Calculated properties

AlB3N3P (Cm), -1% uniaxial strain along [001] / LDA / cell length a: 19.83 Å / unit-cell edge length b: 2.674 Å / length of lattice vector c: 5.125 Å / D_calc: 3.316 g/cm³ / average nearest-neighbour interatomic distance: 1.623 Å / distance from nitrogen to the closest atom in its first coordination shell: 1.483 Å
EuPd2Ge2 (P4/nmm), at 4 GPa / PBE / cell length a: 4.298 Å / length of lattice vector c: 10.19 Å / D_calc: 8.994 g/cm³ / average nearest-neighbour interatomic distance: 2.644 Å / distance from palladium to the closest atom in its first coordination shell: 2.458 Å / largest Pd–ligand distance in the first coordination shell: 2.526 Å
NiAs-type MnSb, -2% biaxial strain in the (0001) plane / PBE / cell length a: 4.011 Å / length of lattice vector c: 5.671 Å / D_calc: 7.428 g/cm³ / average nearest-neighbour interatomic distance: 2.715 Å / distance from manganese to the closest atom in its first coordination shell: 2.715 Å / largest Mn–ligand distance in the first coordination shell: 2.835 Å; vs experiment: unstrained MnSb (NiAs type, P63/mmc): a = 4.128, c = 5.796 Å; unstrained MnSb (P63/mmc): density = 6.9 g/cm³
ZrSiC2 (P3m1), +2% biaxial strain in the (0001) plane / PBEsol / cell length a: 3.380 Å / length of lattice vector c: 10.90 Å / D_calc: 4.414 g/cm³ / average nearest-neighbour interatomic distance: 1.985 Å / distance from zirconium to the closest atom in its first coordination shell: 2.114 Å / largest Zr–ligand distance in the first coordination shell: 2.243 Å
ZrTi3O8 (P-4m2) / PBE / cell length a: 3.861 Å / length of lattice vector c: 9.993 Å / D_calc: 4.045 g/cm³ / average nearest-neighbour interatomic distance: 1.982 Å / distance from titanium to the closest atom in its first coordination shell: 1.967 Å / largest Ti–ligand distance in the first coordination shell: 2.013 Å
MgCdTe2 (R3m), +0.75% biaxial strain in the (0001) plane / PBEsol / cell length a: 4.613 Å / length of lattice vector c: 22.20 Å / D_calc: 4.773 g/cm³ / average nearest-neighbour interatomic distance: 2.799 Å / distance from tellurium to the closest atom in its first coordination shell: 2.792 Å / largest Te–ligand distance in the first coordination shell: 2.822 Å
Zr4Al3C6 (P6_3/mmc) / r2SCAN / cell length a: 3.348 Å / length of lattice vector c: 33.04 Å / D_calc: 5.363 g/cm³ / average nearest-neighbour interatomic distance: 2.169 Å / distance from aluminum to the closest atom in its first coordination shell: 1.933 Å / largest Al–ligand distance in the first coordination shell: 2.052 Å
MgPd6Au (P4/mmm) / PBEsol / cell length a: 3.912 Å / length of lattice vector c: 7.851 Å / D_calc: 11.88 g/cm³ / average nearest-neighbour interatomic distance: 2.757 Å
Bi2Se3 (Pnma), -2.4% biaxial strain in the (010) plane / PBE+D3(BJ) / cell length a: 11.38 Å / unit-cell edge length b: 4.199 Å / length of lattice vector c: 11.16 Å / D_calc: 8.162 g/cm³ / average nearest-neighbour interatomic distance: 2.819 Å / distance from selenium to the closest atom in its first coordination shell: 2.765 Å; vs experiment: Bi2Se3 (Pnma): a = 11.83, b = 4.09, c = 11.62 Å (diffraction, on the paper's own axes); unstrained Bi2Se3 (tetradymite, R-3m): density = 7.51 g/cm³
MgZn3O4 (Amm2), -2.4% uniaxial strain along [010] / PBEsol / cell length a: 3.225 Å / unit-cell edge length b: 6.296 Å / length of lattice vector c: 9.265 Å / D_calc: 5.022 g/cm³ / average nearest-neighbour interatomic distance: 1.965 Å / distance from oxygen to the closest atom in its first coordination shell: 1.959 Å
wurtzite CuCl (P63mc), +0.5% biaxial strain in the (0001) plane / PBE / cell length a: 3.850 Å / length of lattice vector c: 6.308 Å / D_calc: 4.061 g/cm³ / average nearest-neighbour interatomic distance: 2.349 Å / distance from copper to the closest atom in its first coordination shell: 2.349 Å / largest Cu–ligand distance in the first coordination shell: 2.364 Å; vs experiment: unstrained CuCl (F-43m): density = 4139 kg/m³; unstrained CuCl (P63mc): a = 3.91, c = 6.42 Å (diffraction)
InGa2Al3N6 (Cm) / PBE / cell length a: 16.83 Å / unit-cell edge length b: 3.222 Å / length of lattice vector c: 5.238 Å / D_calc: 4.904 g/cm³ / average nearest-neighbour interatomic distance: 1.929 Å / lattice parameter β (conventional cell): 90.21 °
K4NiCo2O6 (C2/m) / PBE+U / cell length a: 9.072 Å / unit-cell edge length b: 6.199 Å / length of lattice vector c: 7.994 Å / lattice parameter β (conventional cell): 90.40 °
SrNi2Ga9 (P6/mmm) / PBE / cell length a: 8.003 Å / length of lattice vector c: 3.959 Å
ZrTi5N6 (C2/m), +1% uniaxial strain along [100] / PBEsol / cell length a: 5.289 Å / unit-cell edge length b: 9.050 Å / length of lattice vector c: 5.221 Å / D_calc: 5.850 g/cm³ / average nearest-neighbour interatomic distance: 2.094 Å / distance from nitrogen to the closest atom in its first coordination shell: 2.066 Å
In5GaN6 (Cm), +1.6% uniaxial strain along [001] / LDA / cell length a: 12.58 Å / unit-cell edge length b: 3.418 Å / length of lattice vector c: 8.305 Å / D_calc: 7.016 g/cm³ / average nearest-neighbour interatomic distance: 2.066 Å / distance from nitrogen to the closest atom in its first coordination shell: 1.955 Å
Ga2NAs (Cm) / r2SCAN / cell length a: 13.39 Å / unit-cell edge length b: 3.590 Å / length of lattice vector c: 8.580 Å / D_calc: 5.730 g/cm³ / average nearest-neighbour interatomic distance: 2.121 Å / lattice parameter β (conventional cell): 105.7 °
Pt2ZnSn (F-43m), at 12 GPa / PBEsol / cell length a: 6.256 Å / D_calc: 15.58 g/cm³ / average nearest-neighbour interatomic distance: 2.709 Å / distance from tin to the closest atom in its first coordination shell: 2.709 Å / largest Sn–ligand distance in the first coordination shell: 2.709 Å / ΔV/V0: -6.125 %
YTaO4 (P-4m2) / PBE / cell length a: 3.589 Å / length of lattice vector c: 5.438 Å / D_calc: 7.914 g/cm³ / average nearest-neighbour interatomic distance: 2.103 Å / shortest Ta–X distance (X any atom): 2.024 Å; vs experiment: YTaO4 (phase not stated): density = 7.5 g/cm³ (Nb-activated phosphor)
Bi3AsSe6, two-dimensional crystal, +2.4% uniaxial strain along a shortest lattice vector / PBE / cell length a: 4.180 Å / unit-cell edge length b: 7.085 Å / average nearest-neighbour interatomic distance: 2.795 Å / thickness excluding van der Waals radii: 6.942 Å / distance from arsenic to the closest atom in its first coordination shell: 2.489 Å / largest As–ligand distance in the first coordination shell: 3.174 Å
CaV2O6 (C2/m) / PBEsol / cell length a: 10.32 Å / unit-cell edge length b: 3.631 Å / length of lattice vector c: 7.159 Å / D_calc: 3.017 g/cm³ / average nearest-neighbour interatomic distance: 1.775 Å / lattice parameter β (conventional cell): 102.6 °; vs experiment: a = 10.063, b = 3.674, c = 7.04 Å (powder, synchrotron X-ray diffraction, on the paper's own axes)
KCd4P3 (R-3m) / PBEsol / cell length a: 4.328 Å / length of lattice vector c: 35.11 Å / D_calc: 5.087 g/cm³ / average nearest-neighbour interatomic distance: 2.673 Å / distance from cadmium to the closest atom in its first coordination shell: 2.551 Å / largest Cd–ligand distance in the first coordination shell: 2.730 Å; vs experiment: a = 4.353, c = 35.381 Å (200 K, diffraction)
orthorhombic BaI2 (Pnma), +4.5% biaxial strain in the (001) plane / PBE / cell length a: 9.395 Å / unit-cell edge length b: 5.688 Å / length of lattice vector c: 10.50 Å / D_calc: 4.630 g/cm³ / average nearest-neighbour interatomic distance: 3.511 Å / distance from iodine to the closest atom in its first coordination shell: 3.502 Å; vs experiment: BaI2 (Pnma): a = 8.922, b = 5.304, c = 10.695 Å (diffraction, on the paper's own axes); unstrained BaI2 (orthorhombic, Pnma): density = 5.15 g/cm³ (298 K)
Al2Zr2O7 (C2/m), at 4 GPa / r2SCAN / cell length a: 7.544 Å / unit-cell edge length b: 7.100 Å / length of lattice vector c: 5.122 Å / D_calc: 4.384 g/cm³ / average nearest-neighbour interatomic distance: 1.805 Å / distance from aluminum to the closest atom in its first coordination shell: 1.717 Å